Computed values

Q: What does HSE06 give for tetragonal CdGeS2 (space group P4/mmm, #123) (using the MgGeS2 cell parameters)?
A: The DOS near EF (about ±0.2 eV) is 0.033 states/eV per atom.

Task: estimate the MGGAC result for tetragonal InCuAu2 (space group P4/mmm, #123).
Answer: DOS near EF (about ±0.2 eV) 0.270 states/eV per atom and average Fermi velocity 12.42 10⁵ m/s

Q: What does revTPSS give for tetragonal Pd5YSe (space group P4/mmm, #123)?
A: The DOS near EF (about ±0.2 eV) is 0.451 states/eV per atom.

Task: estimate the r2SCAN-L result for Heusler Ru2MnSb.
Answer: DOS near EF (about ±0.2 eV) 0.675 states/eV per atom, average Fermi velocity 2.838 10⁵ m/s, spin polarisation near the Fermi level 92.08 % and maximum local spin moment 3.619 μB
When Ru2MnSb (Fm-3m) is measured, the ordered moment is 4.4 μB (for Mn, neutron diffraction).

Q: What does OFR2 give for tetragonal FeSrBa2O6 (space group I4/m, #87)?
A: The DOS near EF (about ±0.2 eV) is 0.470 states/eV per atom, the spin polarisation near the Fermi level is -99.81 % and the maximum local spin moment is 2.287 μB.

Task: estimate the r²SCAN result for tetragonal Bi3Cd4Na (space group P4/mmm, #123).
Answer: DOS near EF (about ±0.2 eV) 0.188 states/eV per atom

Task: estimate the OFR2 result for tetragonal Nb3P2 (space group P4/mbm, #127).
Answer: DOS near EF (about ±0.2 eV) 0.662 states/eV per atom

Task: estimate the LDA result for tetragonal In4NiPd (space group P4/mmm, #123).
Answer: DOS near EF (about ±0.2 eV) 0.447 states/eV per atom

Task: estimate the LDA result for tetragonal Cu2Ag2Ir3 (space group I4mm, #107).
Answer: DOS near EF (about ±0.2 eV) 0.737 states/eV per atom

Q: What does r²SCAN give for tetragonal Ta2PbBaO6 (space group P4/mmm, #123) (+2% biaxial (001) strain at constant perpendicular cell length)?
A: The DOS near EF (about ±0.2 eV) is 0.358 states/eV per atom, the strain energy is 14.77 meV per atom and the average in-plane stress (tensile positive) is 8.604 GPa.

Q: What does vdW-DF-C09 give for tetragonal Si5C3 (space group P-4m2, #115) (pressure: 1.5 GPa) (remark: doubtful)?
A: The DOS near EF (about ±0.2 eV) is 0.229 states/eV per atom.

Q: What does GGA-PBEsol give for B20 chromium monosilicide (+3% biaxial (110) strain at constant perpendicular cell length) (remark: doubtful: the average over energy may be far from the value at the Fermi level itself, and can even change the other way)?
A: The DOS near EF (about ±0.2 eV) is 1.141 states/eV per atom.

Task: estimate the r²SCAN result for orthorhombic CoRu5 (space group Pmmm, #47).
Answer: DOS near EF (about ±0.2 eV) 1.115 states/eV per atom

Task: estimate the HSE06 result for Fe6TlGe (space group P4/mmm) (remark: doubtful: it relaxed to a cell whose proportions differ from the given one's by over 8%).
Answer: DOS near EF (about ±0.2 eV) 0.350 states/eV per atom, spin polarisation near the Fermi level -26.77 % and maximum local spin moment 3.129 μB

Task: estimate the LDA result for tetragonal Ru2ScAs2 (space group I4/mmm, #139).
Answer: DOS near EF (about ±0.2 eV) 0.472 states/eV per atom

Q: What does HSE06 give for tetragonal Al4FeSc2Si2 (space group I4/mmm, #139)?
A: The DOS near EF (about ±0.2 eV) is 0.350 states/eV per atom, the isotropic shear modulus μ (Hill approximation) is 63.93 GPa, the Hill-averaged Young's modulus is 160.0 GPa, the elastic modulus C11 is 183.6 GPa, the elastic modulus C12 is 73.32 GPa and the elastic modulus C13 is 60.12 GPa.